DFT results

[DD-RSH-CAM with spin-orbit coupling] CaBiO3 [P21/c]: theoretical band-gap energy = 1.87 eV
[r2SCAN] Cu2ZnSiSe3S [Cm]: formation enthalpy = -0.53 eV per atom
[r2SCANh] Cu2GaBS4 [I-4]: theoretical Eg^dir = 2.91 eV, theoretical Eg^SOC = 2.91 eV, ρ_calc = 4.29 g/cm³, energy relative to the most stable decomposition products = 9 meV/atom
[r2SCAN] Fe5Co6Ge [Immm]: B0 = 197 GPa
[AMSET without the carriers' screening of phonons (r2SCAN's bands fitted to HSE06's, with spin-orbit coupling)] rucklidgeite (PbBi2Te4) [R-3m]: Seebeck coefficient calculated with AMSET at 900 K and an electron concentration of 10¹⁹ cm⁻³ = -39 μV/K, electron POP scattering rate at 900 K (undoped crystal) = 109.5 per ps, relative contribution of polar optical phonons to electron scattering in the pure crystal at 900 K = 89 %, AMSET n-type conductivity at 900 K for n = 10¹⁹ cm⁻³ = 341 S/cm
[HSE06] DyCuOSe [P4/nmm] (remark: 4f levels left out): theoretical Eg^dir = 2.48 eV, theoretical Eg^SOC = 2.41 eV
[r2SCAN] PbSb2O6-type CaSb2O6: average volume per atom = 13.4 A^3/atom; vs observed: volume = 13.27 Å³/atom (294 K, diffraction)
[the Bethe-Salpeter equation for an X-ray absorption spectrum (on r2SCAN's bands)] ordered GeSe0.5S0.5 [Pmc21]: σ_abs at the first S K-edge XAS peak (BSE) = 0.34 Mb
[r2SCAN+U] NiMnP2O7 [C2] (remark: without LO-TO splitting): highest phonon wavenumber at q = 0 (without LO–TO splitting) = 1120 1/cm
[r2SCAN] Bi2GeO5 [Cmc21]: formation enthalpy = -1.52 eV per atom
[HSE06] Dy3GaS6 [Cmc21] (remark: 4f levels left out): theoretical Eg^dir = 3.04 eV; vs observed: band gap = 2.8 eV (powder, optical absorption edge)
[HSE06] CaZr(AsO4)2 [I-4m2]: highest principal lattice thermal conductivity at 300 K from the Peierls–Boltzmann equation with the HSE06 hybrid functional = 10.79 W/(m K), increase in lattice thermal conductivity on isotopic purification at 300 K (HSE06) = 0.5 %